Computed values

Compound; Symmetry; Case; Method; Remark; Result; lab value
Pt3AuAs8; R-3; neutral As vacancy (next to 1 As and 3 Pt), 24-atom cell, from the pure elements; r2SCAN; -; E_form 2.61 eV; -
CoIn2; -; (101) film, about 8 Å thick, with Fe for the outermost Co; HSE06; -; magnetization M 0.67 μ_B/atom; -
CdAg5Al10; Imm2; middle one of the dopant pairs; r2SCAN; -; shortest Cd–Cd distance 4.064 Å; -
AgCrTiS4; P2; -; r2SCAN; -; largest atomic spin magnetic moment 2.833 μB; -
Ge3N4; I41/amd; bismuth dopant on a germanium site (4-fold site), 1 out of 12; DD-r²SCANH; -; calculated occupied-unoccupied gap 0.000 eV; -
ordered Cs0.2Rb0.8F; C2/m; -; PET-MAD-S 1.6 (machine-learned potential); -; "polycrystalline shear modulus in the Voigt-Reuss-Hill approximation 11.85 GPa; E_VRH 31.27 GPa; νH 0.319; longitudinal wave velocity of the polycrystalline aggregate 3.309 km s⁻¹; aggregate shear-wave velocity VS 1.705 km s⁻¹; ΘD (elastic) 199.3 K"; -
Ca2MnI6; -; cobalt dopant on a manganese site in a sheet, 1 out of 4; r²SCAN+rVV10; -; IP 6.49 eV; -
LaAgCuGe2; I-4m2; -; LDA; -; average DOS within approximately ±0.4 eV of the Fermi level 0.267 states/eV per atom; -
BaCu2Si; Pmmn; -; rev-vdW-DF2; -; cell volume per atom 21.4 Å³/atom; -
Ca2MgPAs; Cmc21; (100) surface, 8.4 Å film; PET-MAD-S 1.6+D3(BJ) (machine-learned potential); -; surface energy γ 1.28 J/m2; -
Cr3C2; Cmcm; Si substituting for C (6-fold site), 1 in 12; r2SCAN; -; "lattice parameter a 2.846 Å; lattice parameter b 9.300 Å; cell length c 6.967 Å; average nearest-neighbor distance at the 6-coordinate dopant site 2.200 Å; volumetric strain based on volume per atom 4.564 %"; -
Zn4SSe2Te; I-4; neutral selenium on the sulfur site, relative to the pure elements, supercell of 32 atoms; SCAN+rVV10; doubtful: it includes the strain energy of another functional's geometry; E_form 0.31 eV; -
Sc5CoAg4(110) surface; P4/mmm; 9.2 Å slab; r2SCAN; -; "average DOS within approximately ±0.2 eV of the Fermi level 0.847 states/eV per atom; degree of spin polarisation around EF -3.36 %; largest atomic spin magnetic moment 1.425 μB"; -
ZrGa2Al3(001) surface; C2/c; 3.9 Å slab; r2SCAN; -; surface energy γ 1.07 J/m2; -
RuP3; P-1; -; r²SCAN+D3(BJ)-ATM; -; "calculated widest gap in the density of states around EF 1.191 eV; calculated occupied-unoccupied gap 1.191 eV"; -
L12 TiPt3; Pm-3m; -; PBEsol; -; lattice parameter a 3.900 Å; a = 3.898 Å (L1_2, 298 K)
Sc5Si3; P63/mcm; -; r2SCAN; -; average DOS within approximately ±0.4 eV of the Fermi level 0.604 states/eV per atom; -
K2VCl3F; Immm; -; r2SCAN; not the ground state; formation energy -2.29 eV atom⁻¹; -
Cs2P2MnSe6; P21/c; arsenic dopant on a selenium site (site 2 of 3), As doping level: 4.17%; r2SCAN; -; "calculated widest gap in the density of states around EF 0.732 eV; calculated occupied-unoccupied gap 0.732 eV"; undoped Cs2P2MnSe6 (P21/c): band gap = 2.19 eV (powder, 295 K, diffuse reflectance)
beta-Y2Si2O7; C2/m; Sc substituting for Y, 16.7% Sc; PBEsol; -; "calculated widest gap in the density of states around EF 4.863 eV; calculated occupied-unoccupied gap 4.863 eV"; -
InBi(110) surface; I4/m; 8.5 Å slab; PBEsol; -; work function φ 4.16 eV; -
Hf2MoPtSi2(100) surface; Pmn21; 11.1 Å slab; PBEsol; -; work function φ 4.12 eV; -
Ba8Zn4N4SbAs2P; Cm; -; PBEsol; -; cell volume per atom 25.6 Å³/atom; -
WC-type MoC; -; magnesium dopant on a molybdenum site, 1 out of 18; r2SCAN; -; average DOS within approximately ±0.4 eV of the Fermi level 0.304 states/eV per atom; -